Computed values

At the PBE+D3(BJ) level, ordered GaTe₀.₂₅Se₀.₇₅ (space group No. 156) (+0.5% biaxial strain in the (0001) plane) shows an electron band mass of 0.08 m_e.
At the revPBE level, SnCaO₂S (space group No. 123) (remark: doubtful) shows a density of states N(E) averaged over approximately EF ± 0.2 eV of 0.051 states/eV per atom.
At the HSE06@PBE level, cesium hexafluorohafnate (Cs₂HfF₆) (space group No. 225) (at 5 GPa) shows a theoretical energy gap of 10.21 eV.
At the GGA-PBE level, InAlGa₂O₆ (space group No. 8) shows a length of lattice vector a of 12.73 angstrom, a b of 3.136 angstrom, a c lattice constant of 5.956 angstrom, a mass density of 5.401 g cm⁻³, an average nearest-neighbor distance ⟨dNN⟩ of 1.872 angstrom and a ∠(a, c) of the conventional cell of 102.8 °.
According to GGA-PBE, Ag₈YK (space group No. 12) (-3% biaxial strain in the (001) plane) has a length of lattice vector a of 13.31 angstrom, a b of 4.388 angstrom, a c lattice constant of 8.167 angstrom, a mass density of 7.224 g cm⁻³, an average nearest-neighbor distance ⟨dNN⟩ of 2.843 angstrom and a minimum first-shell distance around Y of 3.076 angstrom.
At the PET-OMat-S (machine-learned potential) level, chromium(II,III) fluoride (Cr₂F₅) (space group No. 15) (-1.5% uniaxial strain along [010]) shows a volume per atom of 13.5 Å³ per atom. When unstrained Cr2F5 (C2/c) is measured, the volume is 12.87 Å³/atom (diffraction).
At the PBE+D3(BJ) level, GeC (space group P63/mmc) shows a length of lattice vector a of 3.225 angstrom, a c lattice constant of 7.817 angstrom, a mass density of 3.991 g cm⁻³, an average nearest-neighbor distance ⟨dNN⟩ of 1.862 angstrom and a shortest Ge–X distance (X any atom) of 1.862 angstrom.
At the PET-MAD-S 1.6 (machine-learned potential) level, SiIrGe (space group No. 194) (remark: without LO-TO splitting) shows a highest phonon wavenumber at q = 0 (without LO–TO splitting) of 283 cm^-1.
According to revPBE, cobalt monosilicide (CoSi) (space group No. 216) (remark: doubtful: it includes the strain energy of another functional's geometry) has a relative total energy (P213 phase taken as zero) of 959.5 meV/atom.
At the LDA level, SnGa₂Cd₃O₈ (space group No. 8) (-1.2% biaxial strain in the (001) plane) shows a d_max from Cd to its first coordination shell of 2.656 angstrom and a strain perpendicular to the (001) plane of 1.599 %.
According to SCAN, MoReS₂Te₂ (space group No. 156) has a density of states N(E) averaged over approximately EF ± 0.2 eV of 0.397 states/eV per atom.
According to GGA-PBE, BaPbHf2O6 (space group P4/mmm) (remark: doubtful) has an electron band mass of 0.84 m_e.
According to revPBE, Co₉MoTa₂ (space group No. 160) (-0.8% biaxial strain in the (0001) plane) has a density of states N(E) averaged over approximately EF ± 0.4 eV of 0.933 states/eV per atom.
According to GGA-PBE, InAl₅N₆ (space group No. 157) (+3% biaxial strain in the (0001) plane) has a length of lattice vector a of 5.708 angstrom, a c lattice constant of 5.057 angstrom, a mass density of 3.884 g cm⁻³, an average nearest-neighbor distance ⟨dNN⟩ of 1.943 angstrom, a minimum first-shell distance around Al of 1.909 angstrom and a d_max from Al to its first coordination shell of 1.993 angstrom.
According to GGA-PBEsol, Na3YCl6 (space group R-3) has a volume per atom of 26.4 Å³ per atom. Experiment gives Na3YCl6 (P21/c) a volume of 25.23 Å³/atom (293 K, diffraction).
At the MEAM (force field) level, aluminum (Al) shows an incompressibility of 80 GPa. In the lab, it shows a bulk modulus of 75 GPa (293 K).
At the GGA-PBE level, gamma-lanthanum (at 2 GPa) shows a volume per atom of 36.7 Å³ per atom. As measured, La (Fm-3m) at ambient pressure has a volume of 37.13 Å³/atom (diffraction).
At the GGA-PBEsol level, ScTlMo2O8 (space group P-3m1) (-2.4% uniaxial strain along [0001]) shows an average transverse strain of 0.383 %.
According to PET-OMat-S (machine-learned potential), barium monosilicide (BaSi) (space group No. 63) has a volume per atom of 32.0 Å³ per atom. When it is measured, the volume is 30.97 Å³/atom (diffraction).
According to GGA-PBE, TaZrHfO₆ (space group No. 156) (+1.12% shear strain between [11-20] and [0001]) has a density of states N(E) averaged over approximately EF ± 0.2 eV of 0.684 states/eV per atom, a strain energy of 0.458 meV/atom and a shear stress τ of 1.280 GPa.
According to PET-OMAD-S+D3(BJ) (machine-learned potential), Y2ScInN4 (space group I4/mmm) (-2% biaxial strain in the (110) plane) has a volume per atom of 12.5 Å³ per atom.
According to MACE-MPA-0 (machine-learned potential), AlScY₂N₄ (space group No. 166) (remark: without LO-TO splitting) has a highest phonon wavenumber at q = 0 (without LO–TO splitting) of 620 cm^-1.
According to PBE+U, Rb3Mn2F9 (space group P63/mmc) has a magnetic moment per atom of 0.57 μB per atom.
According to r²SCAN, Sc₂YN₃ (space group No. 164) has a lowest ω_opt(Γ) (< 0 if imaginary) of 145.6 cm^-1.